Crystal & Space group & System & Theory & Remark & Result & measured \\
\hline
Cu$_{3}$In & P-3m1 & at 6 GPa & WC & - & mean magnitude of the group velocity on the Fermi surface 8.875 10⁵ m/s & - \\
NaSb & P4/mmm & - & DFT (LDA) & - & mean magnitude of the group velocity on the Fermi surface 10.95 10⁵ m/s & - \\
PdPtBiI & P3m1 & - & DFT-PBE & doubtful & mean magnitude of the group velocity on the Fermi surface 4.906 10⁵ m/s & - \\
Mn$_{2}$SSe & P-6m2 & at 20 GPa & DFT-PBEsol & - & mean magnitude of the group velocity on the Fermi surface 2.621 10⁵ m/s; largest atomic spin magnetic moment 1.957 μ_B & - \\
Al & Fm-3m & - & DFT-PBE & doubtful & mean magnitude of the group velocity on the Fermi surface 14.51 10⁵ m/s & - \\
TlPb$_{2}$ & P6/mmm & - & DFT (r2SCAN) & doubtful & mean magnitude of the group velocity on the Fermi surface 10.34 10⁵ m/s & - \\
titanium diselenide (TiSe$_{2}$) & P-3m1 & on the lattice of SnSe2 & PBE+D3(BJ) & - & mean magnitude of the group velocity on the Fermi surface 1.997 10⁵ m/s & - \\
B2 TiFe & - & - & DFT-PBE & - & mean magnitude of the group velocity on the Fermi surface 4.518 10⁵ m/s & - \\
HfZrN2 & P-6m2 & +1.6% biaxial strain in the (0001) plane & DFT-PBE & doubtful & mean magnitude of the group velocity on the Fermi surface 4.559 10⁵ m/s & - \\
HfZrSi$_{2}$ & Cmmm & on the lattice of HfTiSi2 & DFT-PBEsol & doubtful & mean magnitude of the group velocity on the Fermi surface 5.093 10⁵ m/s & - \\
L12 Ni$_{3}$Ge & - & - & DFT (r2SCAN) & - & mean magnitude of the group velocity on the Fermi surface 1.678 10⁵ m/s & - \\
rock-salt holmium nitride & - & - & DFT-PBE & - & mean magnitude of the group velocity on the Fermi surface 0.321 10⁵ m/s; largest atomic spin magnetic moment 3.879 μ_B & ordered moment = 8.9 μB (rock salt, for Ho) \\
CoSi & P63/mmc & - & RPBE & doubtful & mean magnitude of the group velocity on the Fermi surface 3.453 10⁵ m/s & - \\
InAlNSb & P3m1 & - & DFT (LDA) & doubtful & mean magnitude of the group velocity on the Fermi surface 3.984 10⁵ m/s & - \\
Al2AsSb & P4/mmm & - & DFT (LDA) & doubtful & mean magnitude of the group velocity on the Fermi surface 6.275 10⁵ m/s & - \\
BePbN2 & P-6m2 & - & PBE+D3(BJ) & - & mean magnitude of the group velocity on the Fermi surface 2.207 10⁵ m/s & - \\
hcp palladium & P6$_{3}$/mmc & -2% biaxial strain in the (10-10) plane & DFT-PBEsol & doubtful & mean magnitude of the group velocity on the Fermi surface 2.491 10⁵ m/s & - \\
AuBSe$_{2}$ & P3m1 & - & DFT-PBE & doubtful & mean magnitude of the group velocity on the Fermi surface 7.832 10⁵ m/s & - \\
silver (Ag) & Im-3m & - & DFT (r2SCAN) & - & mean magnitude of the group velocity on the Fermi surface 14.47 10⁵ m/s; C$_{11}$ 93.50 GPa; C$_{12}$ 102.6 GPa; C$_{44}$ 56.50 GPa & - \\
manganese bismuth (MnBi) & P6$_{3}$/mmc & - & DFT (LDA) & - & mean magnitude of the group velocity on the Fermi surface 3.484 10⁵ m/s; spin polarization around the Fermi energy -22.55 %; largest atomic spin magnetic moment 2.961 μ_B & ordered moment = 3.9 μB (for Mn, at 5 K, by neutron diffraction, on a single crystal) \\
NbIrCoAl & P4mm & - & DFT-PBEsol & doubtful & mean magnitude of the group velocity on the Fermi surface 4.510 10⁵ m/s; Drude plasma frequency for light polarized along c 5.645 eV & - \\
PdAu & R-3m & +2.4% uniaxial strain along [1-100], other dimensions held & DFT (r2SCAN) & - & mean magnitude of the group velocity on the Fermi surface 5.149 10⁵ m/s & - \\
Sn & Fm-3m & - & DFT (LDA) & doubtful & mean magnitude of the group velocity on the Fermi surface 14.97 10⁵ m/s & - \\
titanium aluminide (TiAl) & Cmmm & on the lattice of MoAl & WC & doubtful & mean magnitude of the group velocity on the Fermi surface 3.484 10⁵ m/s & - \\